Simulation summary

Calculations on ordered Ga0.5Al0.5Bi (R3m) with MACE-MPA-0 (machine-learned potential) yield a V/N of 32.8 A^3/atom.

With r2SCAN, we obtain for ordered Zn0.5Cd0.5In2Se4 (C2) (uniaxially strained by +0.5% along [001]) a V/N of 28.5 A^3/atom.

With PBEsol, we obtain for Mn3O4 (I41/amd) (+2% biaxial strain in the (100) plane) (remark: not the ground state) a V/N of 11.4 A^3/atom. In the lab, unstrained Mn3O4 (I41/amd) shows a volume of 11.21 Å³/atom (diffraction).

Calculations on rocksalt thallium(I) chloride with MS2 yield a V/N of 32.6 A^3/atom. As measured, TlCl (Pm-3m) has a volume of 29.68 Å³/atom (diffraction).

With PET-MAD-S 1.6+D3(BJ) (machine-learned potential), we obtain for zincblende Sn0.5Si0.5 a V/N of 27.0 A^3/atom.

With SevenNet-0 (machine-learned potential), we obtain for Hf2MoCN2 (P-3m1) a V/N of 11.4 A^3/atom.

With PBEsol, we obtain for InGaAlP3 (Cm) a V/N of 21.8 A^3/atom.

With MACE-MPA-0 (machine-learned potential), we obtain for ordered Ge0.9Si0.1 (R3m) a V/N of 23.0 A^3/atom.

Calculations on cubic cesium antimonide (Fm-3m) with PET-OMat-S (machine-learned potential) yield a V/N of 51.0 A^3/atom.

With r2SCAN, we obtain for InGa3Al2P2As4 (P1) (P1 ordered phase, 50% dissimilar pairs) a V/N of 22.8 A^3/atom.

Calculations on In4P2AsSb (P-4m2) (+0.75% biaxial strain in the (001) plane) with PW91 yield a V/N of 29.5 A^3/atom.

With revPBE, we obtain for lanthanum lutetium oxide (LaLuO3) (P3m1) a V/N of 15.3 A^3/atom.